{"formula": "CdHgS2", "sg": "P3m1", "xc": "SevenNet-l3i5 (machine-learned potential)", "volume [Å³/atom]": 26.7}
{"formula": "GaP", "xc": "r2SCAN meta-GGA", "volume [Å³/atom]": 20.3, "experiment": "volume = 20.24 Å³/atom (diffraction)"}
{"formula": "HfMoN2", "sg": "P-6m2, #187", "xc": "MACE-MPA-0 (machine-learned potential)", "volume [Å³/atom]": 11.0}
{"formula": "SrPbNb2O6", "sg": "P4/mmm, #123", "case": "+1% [001] uniaxial strain", "xc": "PET-MAD-S 1.6 (machine-learned potential)", "volume [Å³/atom]": 13.3}
{"formula": "Tl5Sb4Bi", "sg": "Cm, #8", "xc": "DFT-LDA", "volume [Å³/atom]": 36.5}
{"formula": "orthorhombic CrB", "case": "(001) in-plane biaxial strain of +1.6%", "xc": "r2SCAN meta-GGA", "volume [Å³/atom]": 8.4, "experiment": "unstrained CrB (Cmcm): volume = 8.50 Å³/atom (diffraction)"}
{"formula": "IrPtNi2Si4", "sg": "Pm, #6", "case": "+0.5% [001] uniaxial strain", "xc": "DFT (PBEsol)", "volume [Å³/atom]": 13.3}
{"formula": "hexagonal perovskite RbNiCl3", "xc": "DFT (PBE)", "volume [Å³/atom]": 26.0, "experiment": "volume = 24.74 Å³/atom (diffraction)"}
{"formula": "CoNi3Cu2Sn2", "sg": "Pm, #6", "case": "(010) in-plane biaxial strain of +1.6%", "xc": "MACE-MPA-0 (machine-learned potential)", "volume [Å³/atom]": 13.5}
{"formula": "Zr3Si3N8", "sg": "R3, #146", "case": "(0001) in-plane biaxial strain of -1.2%", "xc": "DFT (PBEsol)", "volume [Å³/atom]": 11.4}
{"formula": "RuGe", "sg": "Pm-3m, #221", "xc": "PET-OMat-S (machine-learned potential)", "volume [Å³/atom]": 14.0}
{"formula": "ZrSi3O8", "sg": "Fmm2, #42", "xc": "PET-MAD-S 1.6+D3(BJ) (machine-learned potential)", "volume [Å³/atom]": 20.3}
{"formula": "ZrSi2C2Sn", "sg": "Imm2, #44", "xc": "DFT (PBEsol)", "volume [Å³/atom]": 15.7}
{"formula": "Sb2Te2ClI", "sg": "P3m1, #156", "xc": "PET-OMAD-S+D3(BJ) (machine-learned potential)", "volume [Å³/atom]": 30.6}
{"formula": "Rb2TaVO6", "sg": "C2/m, #12", "xc": "PBE+U", "volume [Å³/atom]": 16.3}
{"formula": "FeZnPBr", "sg": "Pm, #6", "case": "(100) in-plane biaxial strain of +1.6%", "xc": "DFT (PBE)", "volume [Å³/atom]": 19.0}
{"formula": "Sr2RuNbO6", "sg": "P4/mmm, #123", "case": "(001) in-plane biaxial strain of -4.5%", "xc": "DFT (PBE)", "volume [Å³/atom]": 12.1}
{"formula": "FeNbS4", "sg": "Cmmm, #65", "xc": "MACE-MPA-0 (machine-learned potential)", "volume [Å³/atom]": 17.7}
{"formula": "InPtAgGa", "sg": "F-43m, #216", "xc": "DFT (PBE)", "volume [Å³/atom]": 18.4}
{"formula": "Ti3VO8", "sg": "C222, #21", "xc": "DFT (PBEsol)", "volume [Å³/atom]": 11.2}
{"formula": "NaInGeS4", "sg": "P63, #173", "case": "external pressure of 8 GPa", "xc": "PET-OMAD-S (machine-learned potential)", "volume [Å³/atom]": 23.2}
{"formula": "Ni6BSi2", "sg": "P-62m, #189", "case": "(0001) in-plane biaxial strain of -1%", "xc": "SevenNet-0 (machine-learned potential)", "volume [Å³/atom]": 10.2, "experiment": "unstrained Ni6BSi2 (P-62m): volume = 10.38 Å³/atom (diffraction)"}
{"formula": "MoReTe4", "sg": "Cm, #8", "xc": "rev-vdW-DF2", "volume [Å³/atom]": 25.8}
{"formula": "Rh2O3", "sg": "R-3c", "case": "+0.75% biaxial strain in the (10-10) plane", "xc": "DFT (PBE)", "volume [Å³/atom]": 11.0}